When Zr3SnC (Cmcm) is calculated with r2SCAN, the density ρ is 7.06 g/cm³, the signed distance to the hull of all other phases (positive above) is -19 meV/atom, the cohesive energy E$_c$ is 6.38 eV per atom and the N(E$_F$) is 0.48 per eV per atom.
We ran r2SCAN on Cu3RuO6 (R-3) and found that its density ρ is 6.40 g/cm³, its signed distance to the hull of all other phases (positive above) is 79 meV/atom, its cohesive energy E$_c$ is 4.26 eV per atom and its N(E$_F$) is 0.29 per eV per atom.
When ZrMnSi (Pnma) is calculated with r2SCAN, the density ρ is 5.94 g/cm³, the signed distance to the hull of all other phases (positive above) is -78 meV/atom, the cohesive energy E$_c$ is 5.30 eV per atom and the N(E$_F$) is 0.24 per eV per atom.
When Sc$_6$Rh$_2$In intermetallic (Immm, #71) is calculated with r2SCAN, the density ρ is 5.11 g/cm³, the signed distance to the hull of all other phases (positive above) is 29 meV/atom, the cohesive energy E$_c$ is 4.79 eV per atom and the N(E$_F$) is 1.01 per eV per atom.
When L10 GaMn (P4/mmm, #123) is calculated with r2SCAN, the density ρ is 7.33 g/cm³, the cohesive energy E$_c$ is 3.27 eV per atom and the N(E$_F$) is 0.331 per eV per atom.
Experiment gives La2O3 (P-3m1) a density of 6.58 g/cm³ and a cohesive energy of 7.03 eV per atom (with the zero-point motion left in, extrapolated to 0 K, from enthalpies of formation and atomisation). We ran r2SCAN on A-type lanthanum oxide and found that its density ρ is 6.58 g/cm³, its signed distance to the hull of all other phases (positive above) is -446 meV/atom and its cohesive energy E$_c$ is 6.96 eV per atom.
We ran r2SCAN on double perovskite MoFeCa$_2$O$_6$ and found that its density ρ is 4.76 g/cm³, its signed distance to the hull of all other phases (positive above) is 11 meV/atom, its cohesive energy E$_c$ is 5.73 eV per atom and its N(E$_F$) is 0.21 per eV per atom.
We ran r2SCAN on Mg$_3$Ag$_3$Au$_2$ intermetallic (Pmmm, #47) and found that its density ρ is 9.34 g/cm³, its cohesive energy E$_c$ is 2.90 eV per atom and its N(E$_F$) is 0.286 per eV per atom.
We ran HSEsol on Tl$_{24}$Zn$_7$SnCl$_{40}$ (thallium zinc tin chloride) (Cm, #8) (spin-unpolarized) and found that its density ρ is 5.66 g/cm³.
When Hf$_5$Rh$_2$In$_4$ intermetallic (Pbam, #55) is calculated with r2SCAN, the density ρ is 11.76 g/cm³, the signed distance to the hull of all other phases (positive above) is -29 meV/atom, the cohesive energy E$_c$ is 5.34 eV per atom and the N(E$_F$) is 0.24 per eV per atom.
When Ta3C2 (R-3m) is calculated with r2SCAN, the density ρ is 14.82 g/cm³, the cohesive energy E$_c$ is 8.48 eV per atom and the N(E$_F$) is 0.244 per eV per atom.
We ran r2SCAN on Tl$_4$Bi intermetallic (R$\bar{3}$m, #166) and found that its density ρ is 11.11 g/cm³, its signed distance to the hull of all other phases (positive above) is 49 meV/atom, its cohesive energy E$_c$ is 2.10 eV per atom and its N(E$_F$) is 0.55 per eV per atom.
As measured, CdSnP2 (I-42d) has a density of 4.86 g/cm³ (chalcopyrite, from lattice constants). When chalcopyrite cadmium tin phosphide is calculated with r²SCAN+rVV10, the density ρ is 4.83 g/cm³, the signed distance to the hull of all other phases (positive above) is -31 meV/atom and the cohesive energy E$_c$ is 3.13 eV per atom.
We ran r²SCAN+U on Ba$_2$Cr$_2$Ti$_4$O$_{13}$ (barium chromium titanium oxide) (C2/m, #12) and found that its density ρ is 4.89 g/cm³ and its signed distance to the hull of all other phases (positive above) is 1 meV/atom.
In experiments on KBaPO4 (Pnma), the density is 4.14 g/cm³ (Eu-doped). When KBaPO$_4$ (potassium barium phosphate) (Pnma, #62) is calculated with r²SCAN+rVV10, the density ρ is 4.21 g/cm³, the signed distance to the hull of all other phases (positive above) is -30 meV/atom and the cohesive energy E$_c$ is 5.53 eV per atom.
Experiment gives Cu2CdGeS4 (wurtz-stannite, Pmn21) a density of 4.595 g/cm³ (300 K, X-ray). When Cu$_2$CdGeS$_4$ (copper cadmium germanium sulfide) (Pc, #7) is calculated with r2SCAN, the density ρ is 4.61 g/cm³, the signed distance to the hull of all other phases (positive above) is 9 meV/atom and the cohesive energy E$_c$ is 3.57 eV per atom.